crystal & space group & system & experimental value & functional & remark & result \\
\hline
diamond cubic Si & - & neutral $\mathrm{O_{i}}$, 32-atom cell & undoped Si (diamond structure, Fd-3m): band gap = 1.1 eV (0 K) & GFN1-xTB (tight binding) & doubtful & computed widest gap near the Fermi level 0.536 eV; computed gap between filled and empty levels 0.536 eV \\
cubic BaF2 & Fm-3m & - & band gap = 11.0 eV (cubic fluorite) & LAK & - & computed widest gap near the Fermi level 7.014 eV; computed gap between filled and empty levels 7.014 eV \\
RbLi2H3 & P-3m1 & Zn substituting for Li, 1 in 8 & - & r2SCAN & - & computed widest gap near the Fermi level 2.299 eV; computed gap between filled and empty levels 0.000 eV \\
InGaSSe & - & Cd substituting for In in a sheet, 1 in 9 & - & BLYP+D3 & - & computed widest gap near the Fermi level 1.289 eV; computed gap between filled and empty levels 0.000 eV \\
bct C & No. 139 & $\mathrm{B_{C}}$, 1 in 32 & undoped C (diamond, Fd-3m): band gap = 5.3 eV (300 K) & GFN1-xTB (tight binding) & - & computed widest gap near the Fermi level 5.512 eV; computed gap between filled and empty levels 0.000 eV \\
Ba3Hf2SnO9 & P-3m1 & - & - & HSE06@PBE & - & computed widest gap near the Fermi level 5.934 eV; computed gap between filled and empty levels 5.934 eV \\
Zn2Ga3AlO8 & R-3m & neutral O vacancy (next to 3 Ga and 1 Zn), 28-atom cell & - & HSE06@PBE & - & computed widest gap near the Fermi level 2.397 eV; computed gap between filled and empty levels 2.397 eV \\
Ca2SnO4 & Pbam & Bi substituting for Sn, 1 in 4 & undoped Ca2SnO4 (Pbam): band gap = 5.05 eV & PBEsol & - & computed widest gap near the Fermi level 1.313 eV; computed gap between filled and empty levels 0.000 eV \\
BeZn$_5$O$_6$ & #157 & boron at the zinc position (site 1 of 2), doped with 20% boron & - & PBE & - & computed widest gap near the Fermi level 1.752 eV; computed gap between filled and empty levels 0.000 eV \\
BiInO$_{3}$ & No. 155 & $\mathrm{Zn_{In}}$, 25% Zn & - & PBEsol & - & computed widest gap near the Fermi level 1.866 eV; computed gap between filled and empty levels 0.000 eV \\
ZnTe & No. 216 & $\mathrm{Ag_{Zn}}$, 1 in 16 & undoped ZnTe (cubic, F-43m): band gap = 2.2 eV (298 K) & PBE+D3 & - & computed widest gap near the Fermi level 0.951 eV; computed gap between filled and empty levels 0.000 eV \\
willemite-II Si$_{3}$N$_{4}$ & No. 220 & $\mathrm{O_{N}}$, 1 in 16 & undoped Si3N4 (amorphous): band gap = 5.0 eV (298 K) & PBE & - & computed widest gap near the Fermi level 3.692 eV; computed gap between filled and empty levels 0.000 eV \\
InAl$_{2}$P$_{2}$As & No. 44 & - & - & PBE & - & computed widest gap near the Fermi level 1.263 eV; computed gap between filled and empty levels 1.263 eV \\
wadsleyite (Mg$_{2}$SiO$_{4}$) & No. 74 & neutral $\mathrm{Va_{Mg}}$ (site 2 of 3), 28-atom cell & undoped Mg2SiO4 (forsterite, Pnma): band gap = 8.8 eV & HSE06 & - & computed widest gap near the Fermi level 4.728 eV; computed gap between filled and empty levels 0.358 eV; net spin moment of the cell 2 μB; largest spin moment on one atom 0.711 μB \\
CaMgAsBr & No. 25 & $\mathrm{Te_{As}}$, 1 in 8 & - & PBE & - & computed widest gap near the Fermi level 0.984 eV; computed gap between filled and empty levels 0.000 eV \\
MgTa2O6 & Pmn21 & neutral Mg vacancy, 36-atom cell & undoped MgTa2O6 (P42/mnm): band gap = 4.28 eV (absorption edge in optical transmission) & r2SCAN & - & computed widest gap near the Fermi level 3.491 eV; computed gap between filled and empty levels 0.000 eV \\
Ga$_{4}$AlPAs$_{4}$ & No. 8 & - & - & PBE0@PBE & - & computed widest gap near the Fermi level 2.459 eV; computed gap between filled and empty levels 2.459 eV \\
2H-GaCuO2 & P63/mmc & - & GaCuO2 (phase not stated): optical gap = 3.6 eV (direct absorption edge, at F and L points) & HSE06+D3(BJ)-ATM & - & computed widest gap near the Fermi level 2.285 eV; computed gap between filled and empty levels 2.285 eV \\
K$_{2}$AgBi & No. 63 & neutral $\mathrm{Va_{Bi}}$, 32-atom cell & - & r2SCANh & - & computed widest gap near the Fermi level 0.770 eV; computed gap between filled and empty levels 0.450 eV; net spin moment of the cell 1 μB; largest spin moment on one atom 0.038 μB \\
Mg$_{3}$HgSTe$_{3}$ & No. 156 & neutral $\mathrm{Va_{S}}$, 32-atom cell & - & HSE06@PBE & - & computed widest gap near the Fermi level 1.394 eV; computed gap between filled and empty levels 1.394 eV \\
CdSnO$_{3}$ & No. 155 & - & CdSnO3 (perovskite): band gap = 3.0 eV & PBE & - & computed widest gap near the Fermi level 0.482 eV; computed gap between filled and empty levels 0.482 eV \\
HfSn$_{3}$O$_{8}$ & No. 65 & $\mathrm{Bi_{Sn}}$ (site 1 of 2), 1 in 6 & - & WC & doubtful & computed widest gap near the Fermi level 0.896 eV \\
Ge2STe & R3m & neutral Te-on-Ge antisite (6-fold site), 28-atom cell & - & rev-vdW-DF2 & - & computed widest gap near the Fermi level 0.272 eV; computed gap between filled and empty levels 0.000 eV \\
ordered Mg$_{0.5}$Zn$_{0.5}$O & No. 156 & neutral $\mathrm{Va_{O}}$ (next to 1 Mg and 3 Zn), 36-atom cell & Mg0.5Zn0.5O (alloy, P63mc): band gap = 4.5 eV (film) & HSE06@PBE & - & computed widest gap near the Fermi level 2.915 eV; computed gap between filled and empty levels 2.915 eV \\
Sn$_{3}$S$_{5}$Se & No. 156 & - & - & HSE06 & - & computed widest gap near the Fermi level 1.483 eV; computed gap between filled and empty levels 1.483 eV \\
Ga$_{2}$S$_{2}$Te & No. 109 & - & - & HSE06@PBE & - & computed widest gap near the Fermi level 2.863 eV; computed gap between filled and empty levels 2.863 eV \\
Al$_{2}$O$_{3}$ & No. 148 & - & Al2O3 (α, corundum, R-3c): band gap = 8.75 eV & PBE & - & computed widest gap near the Fermi level 5.654 eV; computed gap between filled and empty levels 5.654 eV \\
Sc$_{5}$In$_{2}$N$_{7}$ & No. 12 & $\mathrm{S_{N}}$ (next to 6 Sc), 1 in 14 & - & PBEsol & - & computed widest gap near the Fermi level 0.781 eV; computed gap between filled and empty levels 0.000 eV \\
InBF$_{4}$ & No. 62 & $\mathrm{O_{F}}$ (site 3 of 3), 1 in 16 & - & HSE06@PBE & - & computed widest gap near the Fermi level 2.698 eV; computed gap between filled and empty levels 1.557 eV; largest spin moment on one atom 0.276 μB \\
Ga$_{2}$CS & No. 160 & - & - & LDA & - & computed widest gap near the Fermi level 0.742 eV; computed gap between filled and empty levels 0.742 eV \\
InGaZnO$_{4}$ & No. 74 & neutral $\mathrm{In_{Ga}}$, 28-atom cell & undoped InGaZnO4 (R-3m): band gap = 3.27 eV (powder, optical gap) & r2SCAN & - & computed widest gap near the Fermi level 2.311 eV; computed gap between filled and empty levels 2.311 eV \\
ordered Ge$_{0.25}$Si$_{0.75}$O$_{2}$ & No. 65 & - & - & PBE & - & computed widest gap near the Fermi level 3.597 eV; computed gap between filled and empty levels 3.597 eV \\